Computed values

Q: What does DFT (PBE) give for the (11$\bar{2}$0) face of rhombohedral TiHfSi$_2$ [R$\bar{3}$m, #166] (5.7 Å film)?
A: The calculated band gap E$_g$ is 0.0 eV.

Task: estimate the PBEsol+D3(BJ) result for Cd incorporated on the Ga sublattice in trigonal In$_2$Al$_3$GaN$_6$ [P3m1, #156] (1 in 4) (remark: doubtful).
Answer: cell spin magnetic moment 0.232 Bohr magnetons and maximum local spin moment 0.025 Bohr magnetons

Task: estimate the DFT (PBE) result for the (100) face of t-HfO$_2$ (3.6 Å film) (remark: doubtful: it includes the strain energy of another functional's geometry).
Answer: γ$_{surf}$ 0.9 J/m^2

Task: estimate the DFT (PBEsol) result for a neutral vacancy on the Sn sublattice (next to 6 Te) in trigonal PbSn$_2$SeTe$_2$ [P3m1, #156] (24-atom cell).
Answer: calculated ε(lowest unoccupied) − ε(highest occupied) 0.000 eV

Q: What does DFT (PBEsol) give for a neutral vacancy on the Ge sublattice in rhombohedral Ge$_3$Si$_3$N$_8$ [R3, #146] (28-atom cell, from the pure elements)?
A: The E$_f$ is 8.5 eV.

Q: What does DFT (PBE) give for the (110) face of tetragonal TlCsClBr [P4mm, #99] (10.3 Å film)?
A: The nearest-neighbor distance averaged over all atoms is 3.159 Å, the slab thickness between the outermost nuclei is 6.996 Å and the closest atom–atom distance is 2.883 Å.

Task: estimate the SevenNet-l3i5+D3(BJ) (machine-learned potential) result for ScZrTiTaO8 [I-4] (remark: doubtful: the cell and its end members may not have kept one structure).
Answer: mixing energy relative to ScTi$_2$TaO$_8$ and ScZr$_2$TaO$_8$ in the I$\bar{4}$ structure 17.48 meV per atom

Task: estimate the DFT (PBEsol) result for a (11$\bar{2}$0)-oriented film of PbCaTe$_2$ (about 9 Å thick ({110} on the underlying cubic axes), with Se for the outermost Te).
Answer: nearest-neighbor distance averaged over all atoms 2.929 Å, distance between the outermost atomic planes 6.528 Å and substituent–host nearest-neighbor distance in the film 2.853 Å

Task: estimate the r2SCAN meta-GGA result for a neutral vacancy on the Al sublattice in rhombohedral AlGaO$_3$ [R32, #155] (40-atom cell, from the pure elements).
Answer: E$_f$ 12.9 eV

Task: estimate the DFT (PBE) result for hexagonal WSTe [P6$_3$mc, #186].
Answer: calculated minimum vertical band gap 1.475 eV

Task: estimate the DFT-LDA result for an atomically thin sheet of rhombohedral GeSb$_2$SeTe$_3$ [R3m, #160] (1 layer).
Answer: calculated band gap E$_g$ 0.2 eV

Task: estimate the DFT (PBE) result for the (100) face of tetragonal Mo$_2$Ti$_2$CN [I$\bar{4}$m2, #119] (4.2 Å film).
Answer: electronic DOS in a window of about ±0.2 eV centered on the Fermi energy 0.747 states/eV per atom

Task: estimate the AM05 result for Ag$_{2}$LiZn [P4/mmm, tetragonal].
Answer: calculated band gap E$_g$ 0.0 eV

Q: What does DFT (PBEsol) give for N incorporated on the C sublattice in rhombohedral Hf$_2$CH [R$\bar{3}$m, #166] (1 in 7)?
A: The lattice parameter a is 3.253 Å, the c-axis length is 15.49 Å, the doped-site bond distance d$_{avg}$, averaged over the 6 nearest neighbours is 2.220 Å and the change in cell volume per atom is -0.794 %.

Task: estimate the r2SCAN meta-GGA result for a neutral vacancy on the O sublattice (next to 1 Ir and 2 Ti) in tetragonal IrTiO$_4$ [P$\bar{4}$2$_1$m, #113] (24-atom cell).
Answer: electronic DOS in a window of about ±0.4 eV centered on the Fermi energy 0.310 states/eV per atom

Task: estimate the DFT (PBEsol) result for tetragonal GeSc$_2$Te$_4$ [I$\bar{4}$m2, #119].
Answer: volume per atom 28 Å3/atom

Q: What does PET-OMat-S+D3(BJ) (machine-learned potential) give for Al4P2AsSb [Pm]?
A: The transverse wave speed c$_T$ in a polycrystalline solid is 3.277 km/s and the elastic-constant Debye temperature T$_D$ is 383.1 K.

Q: What does CHGNet 0.3.0 (machine-learned potential) give for cubic CdMg$_3$O$_4$ [Pm$\bar{3}$m, #221]?
A: The elastic-constant Debye temperature T$_D$ is 481.7 K.

Q: What does DFT-LDA give for an atomically thin sheet of 4H-SnS$_2$ [P6$_3$mc, #186] (1 layer)?
A: The E$_{vac}$ − E$_{VBM}$ is 6.9 eV.
As measured, SnS2 (P-3m1) has an ionisation energy of 6.44 eV (single crystal, 300 K, slight surface contamination, possible band bending, XPS).

Q: What does r2SCAN+D3(BJ)-ATM give for a neutral Y vacancy in β-Y2Si2O7 [C2/m] (33-atom cell, from the pure elements)?
A: The E$_f$ is 16.2 eV.

Q: What does DFT (PBE) give for a neutral vacancy on the Mn sublattice in B2 ZnMn [Pm$\bar{3}$m, #221] (32-atom cell)?
A: The electronic DOS in a window of about ±0.4 eV centered on the Fermi energy is 0.589 states/eV per atom, the spin polarization near E$_F$ is -6.36 %, the cell spin magnetic moment is 4.006 Bohr magnetons and the maximum local spin moment is 3.583 Bohr magnetons.

Q: What does DFT (PBEsol) give for the (11$\bar{2}$0) face of rhombohedral Ga$_3$In$_2$P$_5$ [R3m, #160] (7.9 Å film)?
A: The electron affinity is 4.1 eV.

Q: What does PW91 give for Fe incorporated on the Co sublattice in cubic Co$_4$MoNb [F$\bar{4}$3m, #216] (25% Fe)?
A: The electronic DOS in a window of about ±0.4 eV centered on the Fermi energy is 1.412 states/eV per atom, the spin polarization near E$_F$ is -0.78 %, the cell spin magnetic moment is 3.408 Bohr magnetons and the maximum local spin moment is 1.783 Bohr magnetons.

Q: What does HSE06+D3(BJ)-ATM give for trigonal Sn$_4$Se$_7$S [P3m1, #156]?
A: The calculated width of the largest electronic gap close to E$_F$ is 1.445 eV and the calculated ε(lowest unoccupied) − ε(highest occupied) is 1.445 eV.

Q: What does PBE0@PBE give for the (010) face of orthorhombic Al$_3$P$_2$As [Imm2, #44] (5.9 Å film)?
A: The calculated minimum vertical band gap is 1.951 eV.

Q: What does EAM (force field) give for trigonal Al$_3$Cu [P$\bar{3}$m1, #164]?
A: The volume per atom is 15 Å3/atom.

Task: estimate the DFT-LDA result for N incorporated on the O sublattice (6-fold site) in tetragonal TiSrO$_3$ (4.17% N).
Answer: calculated width of the largest electronic gap close to E$_F$ 1.551 eV and calculated ε(lowest unoccupied) − ε(highest occupied) 0.000 eV
In experiments on TiSrO3 (perovskite, I4/mcm), the band gap is 3.25 eV (single crystal, 8 K, time-gated photoluminescence).

Q: What does r2SCAN meta-GGA give for orthorhombic FeTeSe [Pmn2$_1$, #31]?
A: The ΔH$_f$ is -0.2 eV atom⁻¹.

Q: What does r2SCAN meta-GGA give for orthorhombic Cu$_6$Ca$_2$P$_5$ [Fmmm, #69]?
A: The lattice parameter a is 5.646 Å, the length of lattice vector b is 5.650 Å and the c-axis length is 24.43 Å.

Task: estimate the HSE06@PBE result for S incorporated on the Se sublattice (7-fold site) in hexagonal ZnNa$_6$Se$_4$ [P6$_3$mc, #186] (1 in 16).
Answer: calculated width of the largest electronic gap close to E$_F$ 2.636 eV and calculated ε(lowest unoccupied) − ε(highest occupied) 2.636 eV
When undoped ZnNa6Se4 (P63mc) is measured, the band gap is 3.0 eV (powder, diffuse reflectance).

Q: What does vdW-DF-C09 give for an atomically thin sheet of rhombohedral GeSb$_2$Te$_4$ [R3m, #160] (1 layer) (remark: doubtful)?
A: The E$_{vac}$ − E$_{VBM}$ is 4.7 eV.

Q: What does r2SCAN meta-GGA give for a neutral Pd vacancy in RhPd2 [P-3m1] (27-atom cell)?
A: The mean radial displacement of the defect's first coordination shell (positive outward) is -0.052 Å and the maximum host-atom displacement Δr$_{max}$ is 0.076 Å.